Simulation summary

When hafnium disulfide (HfS2) (No. 205) is calculated with PET-MAD-S 1.6 (machine-learned potential), the cell volume per atom is 21 Å³ per atom. When GaInAsSb (No. 156) (under biaxial strain of -2.4% in the (0001) plane) is calculated with PBE+D3, the N(E) within ~0.2 eV of E_F is 0.143 states/eV per atom. We ran LAK on Sn2AuNi5 (No. 38) (under uniaxial strain of -1.5% in the [010] direction) and found that its N(E) within ~0.2 eV of E_F is 0.536 states/eV per atom. When NbTiCrN3 (No. 156) is calculated with DFT (PBEsol), the N(E) within ~0.4 eV of E_F is 0.445 states/eV per atom, the DOS spin polarization near E_F is 1.01 % and the maximum site-projected spin moment is 2.222 μ_B. When Ba3Zr2NbO9 (P4/mmm) is calculated with DFT (PBEsol) (remark: doubtful), the N(E) within ~0.4 eV of E_F is 0.152 states/eV per atom. We ran DFT (PBE) on NbLaBa2O6 (No. 225) and found that its cell volume per atom is 17 Å³ per atom. In experiments on NbLaBa2O6 (C2/m), the volume is 16.10 Å³/atom (diffraction). We ran DFT (PBE) on fcc cadmium (remark: doubtful) and found that its Fermi velocity averaged over the Fermi surface is 13.56 10⁵ m/s. We ran DFT (r2SCAN) on SiGe3O8 (C2) (+1% uniaxial strain along [100]) and found that its effective mass of electrons is 0.49 m₀.